* alpha-GaN: r²SCAN+rVV10 (remark: the highest polar mode's) TO phonon at Γ 559 cm⁻¹ [experiment: zone-centre TO phonon 555 cm⁻¹ (wurtzite, E1, Raman spectroscopy)]
* LiNaHSiB3O8 (P2_1/c, no. 14): r2SCAN volume 10 Å³ per atom [experiment: volume 9.90 Å³/atom (298 K, diffraction)]
* pyrite-type RuO2: optB86b-vdW bulk modulus 297 GPa [experiment: bulk modulus 399 GPa (cubic Pa-3)]
* CrB-type PdZr: PBE formation energy -0.7 eV per atom [experiment: PdZr (Cm): formation enthalpy -122.6 kJ/mol (high-temperature mixing calorimetry at 1400 K)]
* KSbSe2 (P-1, no. 2): RPBE volume 38 Å³ per atom [experiment: volume 30.48 Å³/atom (diffraction)]
* V3LiO8 (P2_1/m, no. 11): HSE06 formation energy -2.4 eV per atom
* L12 Pt3Fe (Pm-3m, no. 221): r²SCANh formation energy -0.4 eV per atom [experiment: formation enthalpy -82.6 kJ/mol (give or take 0.024)]
* tetragonal RhTi: RPBE lattice constant a 2.989 Å, lattice constant c 3.426 Å [experiment: a = 4.173 Å (CuAu type)]
* KInTe2O6 (Pnma, no. 62): r²SCAN0 calculated least direct gap 5.15 eV
* UB4 (P4/mbm, no. 127): AM05 lattice constant a 6.966 Å, lattice constant c 3.904 Å [experiment: a = 7.075, c = 3.979 Å (UB4 type, X-ray diffraction)]
* AgGaTe2 (I-42d): r²SCANh volume 31 Å³ per atom [experiment: volume 29.51 Å³/atom (diffraction)]
* rock-salt SrSe: r²SCAN+rVV10, Reuss's bound at 300 K bulk modulus 45 GPa [experiment: bulk modulus 45 GPa (powder, high-pressure X-ray diffraction)]
* Cs2W3O12Te (P6_3, no. 173): optB88-vdW lattice constant a 7.383 Å, lattice constant c 12.400 Å [experiment: a = 7.328, c = 12.408 Å (296 K, diffraction)]
* TlSe-type InTlTe2: r²SCAN0 lattice constant a 8.635 Å, lattice constant c 7.262 Å [experiment: a = 8.494 Å]
* α-SnSe (Pnma): HSE06 calculated least direct gap 1.39 eV [experiment: smallest direct gap 1.05 eV (orthorhombic layered Pmcn, 300 K, polarised white-light reflection/transmission)]
* Bi2Cs3I6Cl3 (P-3m1, no. 164): r²SCAN+rVV10 volume 42 Å³ per atom
* zinc-blende ZnS: rev-vdW-DF2 bulk modulus 73 GPa [experiment: bulk modulus 77 GPa (zincblende, low-temperature limit)]
* full-Heusler GaFeCo2: r²SCAN+D3 formation energy -0.3 eV per atom [experiment: formation enthalpy -103 kJ/mol (give or take 0.027, at 298 K, by direct synthesis calorimetry)]
* GdRu2 (P63/mmc): HSE06+D3 net magnetic moment 2.1 μB per atom [experiment: saturation moment per atom 2.12 μB (C14)]
* L12 Pd3Fe: r²SCAN+D4 lattice constant a 3.851 Å [experiment: a = 3.851 Å (cP4, L1_2 type)]
* Ag8SiS6 (Pna21): HSEsol volume 19 Å³ per atom [experiment: volume 19.59 Å³/atom (diffraction)]
* β-FeNaO2: revTPSS formation energy -1.5 eV per atom [experiment: formation enthalpy -698.3 kJ/mol, or -1.809 eV/atom (orthorhombic, 298 K)]
* VDyO4 (I4_1/amd, no. 141): r²SCANh (remark: 4f levels left out) calculated least direct gap 4.26 eV [experiment: band gap 3.72 eV (powder, diffuse reflectance)]
* Pb5Ge3O11 (P3): MS2 calculated band gap 2.5 eV [experiment: band gap 3.2 eV (single crystal, approximate)]